DFT results

r²SCAN gives a (100) slab of PtSbAs in P213, no. 198 (slab: large) an energy of hydrogen adsorption with the regularized-restored SCAN (r²SCAN) functional of -0.10 eV, a DFT-r2SCAN CO adsorption energy of -0.92 eV and an atomic hydrogen adsorption energy minus CO adsorption energy from the r²SCAN meta-GGA of 0.82 eV.
r²SCAN gives Cd4NiTi4 in I4/mmm, no. 139 a mean atomic volume of 17.9 Å³ per atom.
HSE06 predicts that BaAg2SnS4 in I222 has a calculated minimum direct band gap of 1.87 eV and a calculated energy gap including spin-orbit interaction of 1.32 eV. Experimentally, BaAg2SnS4 (I222) has a band gap of 1.77 eV (orthorhombic, single crystal).
r²SCAN+rVV10 gives the (310) surface of CuGaTeSe in I212121 a surface energy γ of 0.52 J/m2.
r²SCAN gives a (100) slab of PdSbAs in P213, no. 198 (slab: large) an energy of hydrogen adsorption with the regularized-restored SCAN (r²SCAN) functional of 0.06 eV, a DFT-r2SCAN CO adsorption energy of -0.44 eV and an atomic hydrogen adsorption energy minus CO adsorption energy from the r²SCAN meta-GGA of 0.50 eV.
r²SCAN predicts that a (010) slab of orthorhombic Ruddlesden–Popper Ni3La4O10 in Cmce, no. 64 has an E_vac − E_F of 2.86 eV.
r²SCANh predicts that CaBe2As2 in P-3m1 has a calculated electronic band gap of 1.41 eV.
r²SCAN gives SnSr2GeS4 in Cm, no. 8 a hydrogenic donor ionization energy E_D of 39.8 meV, an effective donor Bohr radius a_D of 12.1 angstrom and a static permittivity ε_s in the screened Coulomb potential of a point charge of 15.0.
r²SCAN predicts that WHf3C4 in P63/mmc, no. 194 has a mean atomic volume of 11.8 Å³ per atom.
r²SCAN gives AlCd2AgS4 in I-42m, no. 121 a calculated electronic band gap of 1.80 eV.
r²SCAN+rVV10 predicts that ScCa2NaSb2N6 in C2/m, no. 12 has a calculated density of 5.25 g/cm³, an E_hull (compound itself excluded from the hull) of 80 meV atom⁻¹ and a cohesive energy of the solid of 4.43 eV per atom.
r²SCAN+U gives Ca7BeMn8Te8O48 in P1 a calculated electronic band gap of 2.64 eV.
r²SCAN gives Be3HgTe4 in I-42m, no. 121 a calculated density of 6.04 g/cm³, an E_hull (compound itself excluded from the hull) of 35 meV atom⁻¹ and a cohesive energy of the solid of 2.98 eV per atom.
HSE06 gives Sn3GeW4O16 in R3, no. 146 a calculated minimum direct band gap of 4.93 eV, a calculated density of 5.32 g/cm³ and an E_hull (compound itself excluded from the hull) of 23 meV atom⁻¹.
r²SCAN+rVV10 gives Pb21BiV6O28(PO4)7 in R3 a net spin moment of 0.00 μB per atom.
r²SCAN predicts that Bi2Ge2O7 in Fd-3m, no. 227 has a mean atomic volume of 11.9 Å³ per atom.
HSE06 predicts that Sr3SbBO3 in P63/mmc, no. 194 has a calculated electronic band gap of 2.93 eV.
r²SCAN+rVV10 predicts that a (100) slab of PdS2 in C2/c, no. 15 has a surface energy γ of 0.85 J/m2.
r²SCAN+U predicts that Mo9Al10FeO30 in P1, no. 1 has an E_hull (compound itself excluded from the hull) of 98 meV atom⁻¹.
a hybrid's calculation of manganese's light (HSE06 ΔSCF on r²SCAN+U's structure, scaled to measurement) gives MgSO3 in R-3, no. 148 an emission energy E_em of Mn²⁺ of 1.9 eV.
r²SCAN+rVV10 gives In11EuGe6Te35I in P1, no. 1 (remark: the magnetic order is undecided) a maximum on-site magnetic moment of 6.88 μ_B, a magnetization of 0.04 T and a ferromagnetic stabilization energy relative to the lowest competing magnetic order of 0.0 meV per magnetic atom.
r²SCANh gives Sn16Zn15GeAs8P24 in P1, no. 1 a net spin moment of 0.00 μB per atom.
r²SCAN gives Na2Ba3Ca5B6N12 in P2/m a net spin moment of 0.00 μB per atom.
r²SCAN gives Rh2Au3Zn3 in P21/m (no spin) an enthalpy of formation of -0.28 eV per atom.